Calculated properties

DFT-r2SCAN predicts that Rb₂SrSe₂O₈ (R3̄m, rhombohedral) has an atomic volume of 16.2 Å^3/atom.
N12 gives Cs₃RbPd₂H₄ (Amm2, orthorhombic) an atomic volume of 26.4 Å^3/atom.
DFT-r2SCAN predicts that Zr₂MnRh (P4/mmm, tetragonal) has an atomic volume of 16.8 Å^3/atom.
DFT-r2SCAN predicts that Hf2TaMoSi2 (Pmn21) has an atomic volume of 16.9 Å^3/atom.
DFT-PBEsol gives Rb2In3 (I4/mmm) an atomic volume of 36.6 Å^3/atom.
DFT-r2SCAN predicts that Hf₄V₄SiGe₃ (Amm2, orthorhombic) has an atomic volume of 16.3 Å^3/atom.
SevenNet-0 (machine-learned potential) predicts that LaYSc₂O₈ (Cm, monoclinic) has an atomic volume of 12.7 Å^3/atom.
DFT-PBEsol gives Zr₃Ti₃Ge₂Si (P6̄2m, hexagonal) an atomic volume of 17.5 Å^3/atom.
vdW-DF-C09 gives CaZr₄Zn₅ (P4/mmm, tetragonal) an atomic volume of 18.6 Å^3/atom.
DFT-PBEsol predicts that Ti3In (Pm-3m) has an atomic volume of 17.4 Å^3/atom.
DFT-r2SCAN gives La₂Pd₂Sn (P4/mbm, tetragonal) an atomic volume of 24.8 Å^3/atom.
DFT-PBEsol predicts that Ca₂AuBi (Fm3̄m, cubic) has an atomic volume of 26.3 Å^3/atom.
PET-OMAD-S (machine-learned potential) predicts that Ag₂Nb₂SeS₅ (Cm, monoclinic) has an atomic volume of 18.2 Å^3/atom.
Tersoff (force field) gives germanium (P4₃2₁2, tetragonal) an atomic volume of 21.8 Å^3/atom. In the lab, Ge (P43212) shows a volume of 20.45 Å³/atom (diffraction).
DFT-r2SCAN predicts that Rb₂MnHgCl₆ (Fm3̄m, cubic) (remark: not the ground state) has an atomic volume of 27.5 Å^3/atom.
PET-MAD-S 1.6 (machine-learned potential) gives TiTa₂Si₅Ge (C2, monoclinic) an atomic volume of 14.4 Å^3/atom.